DFT results

Formula	Space group	System	Functional	Theoretical band gap [eV]	experimental value
germane	P212121, No. 19	-	hybrid DFT (HSE06)	7.22	-
Al3TeSe2	C2/m, No. 12	on the lattice of Ga3TeSe2	HSE06+D3	2.28	-
ordered Hf0.5Zr0.5MoN2	P3m1, No. 156	-	mBEEF	0.00	-
CuC6F5	Cmcm, No. 63	-	HSE06+D3	3.75	-
Pt2Mo2W	I4mm, No. 107	on the lattice of WMo2Co2	AM05	0.00	-
Ca2Li2STeF2	P4mm	-	hybrid DFT (HSE06)	2.70	-
K3TeO3F3	R3, No. 146	-1.5% biaxial strain in the (0001) plane	DFT (r2SCAN)	3.51	-
Cr5MgTe8	F-43m, No. 216	-	HSEsol	0.00	-
scheelite strontium tungstate	-	-1.5% uniaxial strain along [110]	AK13	5.00	-
silver tricyanomethanide	Ima2, No. 46	-	r2SCAN+D3(BJ)	3.67	-
AlZn2Au8	C2/m, No. 12	-2% biaxial strain in the (100) plane	hybrid DFT (HSE06)	0.00	-
VMnSe3	P21/m, No. 11	-	HSE12s	0.00	-
Bi2InGaC2O2	P3m1	-	HLE17	0.89	-
Pt3HfS4Se4	P3m1, No. 156	at 1 GPa	rev-vdW-DF2	0.00	-
CsMnCl3	Pm-3m	+3% biaxial strain in the (001) plane, other dimensions held	DFT (PBEsol)	2.54	-
TaCo4Au	F-43m	spins alternating (001) planes	hybrid DFT (HSE06)	0.00	-
ordered Hf0.5Ti0.5Zr2Si2	P4/m, No. 83	-	hybrid DFT (HSE06)	0.00	-
Ag6Ti2HfMg3	Cmmm, No. 65	+2% uniaxial strain along [100], other dimensions held	DFT (PBEsol)	0.00	-
tantalum phosphide	I41md, No. 109	-0.8% uniaxial strain along [110]	hybrid DFT (HSE06)	0.00	unstrained TaP (I41md): band gap = 0 eV (metallic, no gap)
MnTlAgTe2	F222, No. 22	at 2 GPa	evGW0@r2SCAN	1.39	-
SrPtIn	Pnma	-	HSEsol+SOC	0.00	-
indium monosulfide	Pnnm, No. 58	+1.5% uniaxial strain along [001]	DFT (r2SCAN)	1.76	unstrained InS (β, orthorhombic, Pnnm): band gap = 2.07 eV (indirect)
ordered Ti0.8Zr0.2Fe	P4/mmm, No. 123	at 6 GPa	hybrid DFT (HSE06)	0.00	-
ordered Mo0.75W0.25Se2	Pm, No. 6	-	HSE06+D3	1.48	-